Computed values

HSEsol run on Hf3 Sn1 (P6₃/mmc) finished: density of states N(E) averaged over approximately EF ± 0.2 eV = 0.626 states/eV per atom
LDA+SOC run on Cl1 Sc1 Se1 (Pmmn) finished: calculated band-gap energy = 1.2 eV
BEEF-vdW run on Hf2 Pd1 Te6 (R-3) finished: density of states N(E) averaged over approximately EF ± 0.4 eV = 0.530 states/eV per atom
BEEF-vdW run on Li2SrTiO4 (I-42m) finished: lowest ω_opt(Γ) (< 0 if imaginary) = 159.8 1/cm
BEEF-vdW run on Br3 Cl1 Cu2 (Pm), on the lattice of Ag2Br3Cl (remark: doubtful: it relaxed to a cell whose proportions differ from the given one's by over 8%) finished: magnetic moment = 0.3 μB/atom
DFT-PBEsol run on Ge3 Si1 Ti1 V1 (C2) finished: bulk modulus B0 = 144 GPa
DFT-PBEsol run on NaAg2GaCl6 (R3) (remark: without LO-TO splitting) finished: highest-frequency Γ mode without LO–TO splitting = 278 1/cm
PBEsol+U run on Hf1 N2 O1 Ti1 (I4mm) (remark: doubtful) finished: hole effective mass (harmonic mean over directions) = 0.553 mₑ
PET-OMat-S (machine-learned potential) run on Ba1 La1 Pd2 Sb2 (P-3m1) finished: mean atomic volume = 28 Å³ per atom
rev-vdW-DF2 run on HfZr2S2Se4 (P3m1), +1.5% biaxial strain in the (0001) plane finished: strain energy = 4.833 meV/atom, average in-plane stress (σxx + σyy)/2 (tensile > 0) = 2.086 GPa
HISS run on Ga1 Nb5 (P2/m) finished: calculated band-gap energy = 0.0 eV
rigid-ion Morse (force field) run on Ba3 Ge1 O5 (P-43m) finished: bulk modulus B0 = 57 GPa
AM05 run on Mg1 O3 Zn2 (Imm2) finished: mean atomic volume = 12 Å³ per atom
B3LYP run on monoclinic Cu₂SiS₃ (Cc), -1.5% biaxial strain in the (001) plane finished: calculated Eg^dir = 2.791 eV; vs measured: unstrained Cu2SiS3 (Cc): band gap = 2.56 eV (powder)
DFT-r2SCAN run on Cl6 Cs1 La1 Na2 (R3), on the lattice of CsNa2YCl6 finished: lowest ω_opt(Γ) (< 0 if imaginary) = 44.34 1/cm, mean electronic dielectric constant ε∞ = 2.625, long-wavelength refractive index n∞ averaged over polarisation directions = 1.620, linear birefringence (e-ray index minus o-ray index) = -0.014
DFT-HSE06 run on Ag2 Be1 Ge1 S4 (I-4), +1.12% shear strain between [110] and [001] finished: calculated Eg^dir = 2.698 eV